Calculated properties

formula, symmetry, system, method, remark, result, lab value
Ca2Pt5AuAl4, Cmmm, -, DFT-r2SCAN, -, density 10.52 g/cm3; ⟨d_NN⟩ 2.646 Å; unit-cell edge length a 5.593 Å; lattice parameter b 9.764 Å; c 7.863 Å; mean nearest-neighbour (NN) distance of platinum for a coordination number of 8 2.672 Å, -
Cu2GaBiO6, R3, -, DFT-r2SCAN, -, density 7.703 g/cm3; ⟨d_NN⟩ 1.992 Å; unit-cell edge length a 5.204 Å; c 13.84 Å; average distance from the Cu site to its 6 nearest neighbors 2.010 Å, -
ordered Mg0.25Zn0.75S0.75Se0.25, R3m, -, DFT-r2SCAN, -, density 3.891 g/cm3; ⟨d_NN⟩ 2.373 Å; unit-cell edge length a 7.826 Å; c 9.548 Å; average distance from the Mg site to its 4 nearest neighbors 2.454 Å, -
BaAgO2, P4/mmm, -, DFT-PBEsol, -, density 7.070 g/cm3; ⟨d_NN⟩ 2.285 Å; unit-cell edge length a 4.234 Å; c 3.632 Å; average distance from the Ba site to its 6 nearest neighbors 2.789 Å, -
Na3InP2, Ibam, -, DFT-r2SCAN, -, density 2.754 g/cm3; ⟨d_NN⟩ 2.738 Å; unit-cell edge length a 6.688 Å; lattice parameter b 13.77 Å; c 6.437 Å; average distance from the Na site to its first coordination shell 3.261 Å, -
Ba2FeCd, R3m, -, DFT-PBEsol, -, density 4.817 g/cm3; ⟨d_NN⟩ 3.044 Å; unit-cell edge length a 4.607 Å; c 24.92 Å; average distance from the Cd site to its 3 nearest neighbors 2.660 Å, -
RhMn, R-3m, -, DFT-r2SCAN, not the ground state; doubtful, density 10.76 g/cm3; ⟨d_NN⟩ 2.485 Å; unit-cell edge length a 2.595 Å; c 25.07 Å; average distance from the Rh site to its 12 nearest neighbors 2.627 Å, -
LaIrGe3, I4mm, -, DFT-r2SCAN, -, density 9.122 g/cm3; ⟨d_NN⟩ 2.595 Å; unit-cell edge length a 4.449 Å; c 10.10 Å; average distance from the Ir site to its 5 nearest neighbors 2.448 Å, "a = 4.434 Å (single crystal, 300 K, single-crystal X-ray diffraction)"
LiSnN, P6_3mc, -, DFT-r2SCAN, -, density 5.108 g/cm3; ⟨d_NN⟩ 2.199 Å; unit-cell edge length a 3.245 Å; c 9.957 Å; average distance from the Sn site to its 3 nearest neighbors 2.200 Å, -
LaCuOTe, P4/nmm, -, DFT-r2SCAN, -, density 7.022 g/cm3; ⟨d_NN⟩ 2.524 Å; unit-cell edge length a 4.178 Å; c 9.376 Å; average distance from the La site to its 4 nearest neighbors 2.401 Å, "a = 4.181, c = 9.342 Å (Rietveld refinement of powder diffraction)"
InBr, Cmcm, -, DFT-HSE06, -, density 4.776 g/cm3; ⟨d_NN⟩ 2.999 Å; unit-cell edge length a 4.607 Å; lattice parameter b 12.60 Å; c 4.664 Å; average distance from the Br site to its 5 nearest neighbors 3.253 Å, "density = 4.96 g/cm³ (orthorhombic), a = 4.46, b = 12.39, c = 4.73 Å (diffraction, on the paper's own axes)"
HfZrV2Si2, I4mm, -, DFT-r2SCAN, -, density 7.357 g/cm3; ⟨d_NN⟩ 2.614 Å; unit-cell edge length a 3.677 Å; c 14.29 Å; average distance from the V site to its 8 nearest neighbors 2.586 Å, -
W2IrNi, P4/mmm, -, DFT-r2SCAN, -, density 18.29 g/cm3; ⟨d_NN⟩ 2.678 Å; unit-cell edge length a 3.788 Å; c 3.915 Å; average distance from the Ir site to its 12 nearest neighbors 2.709 Å, -
ordered Ba0.5Sr1.5MgSbAs, Cm, -, DFT-r2SCAN, -, density 4.278 g/cm3; ⟨d_NN⟩ 2.931 Å; unit-cell edge length a 17.10 Å; lattice parameter b 4.589 Å; c 8.333 Å; conventional-cell β 90.74 degrees, -
TaSb2, I4/mmm, -, DFT-r2SCAN, -, density 10.97 g/cm3; ⟨d_NN⟩ 2.980 Å; unit-cell edge length a 3.668 Å; c 9.547 Å; average distance from the Ta site to its 10 nearest neighbors 3.049 Å, -
KIrSe2, P-3m1, -, DFT-r2SCAN, -, density 6.954 g/cm3; ⟨d_NN⟩ 2.719 Å; unit-cell edge length a 3.862 Å; c 7.198 Å; average distance from the K site to its 8 nearest neighbors 3.352 Å, -
SrCa2Sb2, P-3m1, -, DFT-r2SCAN, -, density 3.724 g/cm3; ⟨d_NN⟩ 3.194 Å; unit-cell edge length a 5.141 Å; c 8.012 Å; average distance from the Sb site to its 7 nearest neighbors 3.312 Å, -
β-BaHfP2O8, -, -, DFT-HSE06, -, density 4.607 g/cm3; ⟨d_NN⟩ 1.690 Å; unit-cell edge length a 5.262 Å; c 7.602 Å; average distance from the Hf site to its 6 nearest neighbors 2.050 Å, -
Ba3HfSnPbO9, P3m1, -, DFT-r2SCAN, -, density 7.946 g/cm3; ⟨d_NN⟩ 2.249 Å; unit-cell edge length a 5.932 Å; c 7.271 Å; average distance from the Pb site to its 6 nearest neighbors 2.154 Å, -
Nb2Mn, I4/mcm, -, DFT-r2SCAN, -, density 8.148 g/cm3; ⟨d_NN⟩ 2.620 Å; unit-cell edge length a 6.201 Å; c 5.105 Å; average distance from the Mn site to its 10 nearest neighbors 2.634 Å, -
Ti2MoAl5, Pmmm, -, DFT-r2SCAN, -, density 4.376 g/cm3; ⟨d_NN⟩ 2.723 Å; unit-cell edge length a 3.795 Å; lattice parameter b 4.046 Å; c 8.072 Å; average distance from the Mo site to its 12 nearest neighbors 2.803 Å, -
BaWF6, Fm-3m, +2% uniaxial strain along [001], DFT-r2SCAN, -, density 3.762 g/cm3; ⟨d_NN⟩ 2.044 Å; d_min(Ba–first shell) 2.580 Å; maximum distance from Ba to its first-shell neighbors 2.678 Å; mean transverse strain ε_trans -0.157 %, -
Ga2AlSb3, P3m1, -, DFT-r2SCAN, -, density 5.059 g/cm3; ⟨d_NN⟩ 2.660 Å; unit-cell edge length a 4.351 Å; c 10.65 Å; average distance from the Sb site to its 4 nearest neighbors 2.663 Å, -
Pb5ZnSe2Te4, P3m1, -, DFT-r2SCAN, -, density 6.094 g/cm3; ⟨d_NN⟩ 2.890 Å; unit-cell edge length a 4.352 Å; c 29.39 Å; average distance from the Pb site to its 4 nearest neighbors 3.124 Å, -
LaAuGe, P-6m2, -, DFT-r2SCAN, -, density 9.367 g/cm3; ⟨d_NN⟩ 2.817 Å; unit-cell edge length a 4.437 Å; c 4.247 Å; average distance from the Au site to its 3 nearest neighbors 2.562 Å, -
NiAu2Cu, Pmmm, -, DFT-r2SCAN, -, density 15.08 g/cm3; ⟨d_NN⟩ 2.649 Å; unit-cell edge length a 2.896 Å; lattice parameter b 3.341 Å; c 5.874 Å; average distance from the Cu site to its 12 nearest neighbors 2.748 Å, -
V3Si2, P4/mbm, -, DFT-PBEsol, -, density 5.417 g/cm3; ⟨d_NN⟩ 2.394 Å; unit-cell edge length a 6.316 Å; c 3.212 Å; average distance from the V site to its first coordination shell 2.466 Å, -
PNbO4, Cmcm, -, DFT-HSE06, -, density 3.157 g/cm3; ⟨d_NN⟩ 1.718 Å; unit-cell edge length a 3.819 Å; lattice parameter b 16.55 Å; c 6.256 Å; average distance from the P site to its 7 nearest neighbors 2.610 Å, -
NaBZrO4, I-4, -, DFT-HSE06, -, density 3.247 g/cm3; ⟨d_NN⟩ 1.673 Å; unit-cell edge length a 5.076 Å; c 7.504 Å; average distance from the Zr site to its 4 nearest neighbors 1.956 Å, -
Sr3In2O6, I4/mmm, -, DFT-HSE06, -, density 5.635 g/cm3; ⟨d_NN⟩ 2.182 Å; unit-cell edge length a 4.118 Å; c 20.45 Å; average distance from the In site to its 5 nearest neighbors 2.092 Å, -
TiNbSe4, P2/m, -, r2SCAN+D3(BJ), -, density 5.790 g/cm3; ⟨d_NN⟩ 2.560 Å; unit-cell edge length a 6.082 Å; lattice parameter b 3.504 Å; c 6.145 Å; conventional-cell β 90.02 degrees, -
CdHg2MnS4, Cm, -, DFT-HSE06, not the ground state, density 5.802 g/cm3; ⟨d_NN⟩ 2.499 Å; unit-cell edge length a 13.70 Å; lattice parameter b 4.144 Å; c 7.137 Å; conventional-cell β 100.1 degrees, -